First-principles data

- GaInLi3 in #160: PBE average volume per atom 17.3 Å³/atom
- Ni in #225, (0 0 1) surface, d_slab = 7.0 Å: PBEsol calculated Eg 0.00 eV [measured: bulk Ni (Fm-3m): band gap 0 eV (a metal, no gap)]
- rock-salt MgSe: PBE calculated max. energy gap near EF 1.754 eV, calculated electronic gap between occupied and empty levels 1.754 eV [measured: MgSe (zinc blende, F-43m): band gap 4.05 eV (300 K)]
- Sn3GeSi2N8 in C2, Al substituting for Si, 1 in 4: r²SCAN+D3(BJ) (remark: doubtful: the moment doesn't fit the electron count, so bands are partly filled on this k-mesh) total spin magnetic moment of the cell 0.505 Bohr magnetons, highest spin magnetic moment among all atomic sites 0.136 Bohr magnetons
- 3R-NbSe2 in R3m, sheet, 3 layers: rev-vdW-DF2 D(E) averaged from about 0.2 eV below to about 0.2 eV above EF 0.880 states/eV per atom
- W2CO in #156, (11-20) surface, d_slab = 5.9 Å: r2SCAN (remark: doubtful: it includes the strain energy of another functional's geometry) E_surf 1.15 J/m^2
- In6P3Sb2As in #8, (0 1 0) surface, d_slab = 19.5 Å: PBEsol mean nearest-neighbour (NN) spacing 2.594 Å, slab thickness between the outermost nuclei 18.42 Å, shortest interatomic contact 2.514 Å
- InSb-I, neutral In vacancy defect (Vac_{In}), supercell size: 32 atoms: PBEsol average outward relaxation of the first-neighbor shell around the defect -0.501 Å, largest displacement magnitude among host-lattice atoms 0.501 Å
- NiClI in #160, sheet, 1L: PBE+D3(BJ) (remark: doubtful) electron affinity χ 4.72 eV
- hcp Pt: PW91 D(E) averaged from about 0.2 eV below to about 0.2 eV above EF 1.937 states/eV per atom, average Fermi velocity 3.668 10⁵ m/s
- IrMo in #166, neutral Ir vacancy defect (Vac_{Ir}), supercell size: 32 atoms: PBEsol D(E) averaged from about 0.4 eV below to about 0.4 eV above EF 0.860 states/eV per atom
- thortveitite-type In2Ge2O7 in #12: r2SCAN lattice parameter a 6.702 Å, cell length b 8.839 Å, lattice parameter c 4.956 Å [measured: a = 6.647, b = 8.773, c = 4.918 Å (300 K, X-ray diffraction, on the paper's own axes)]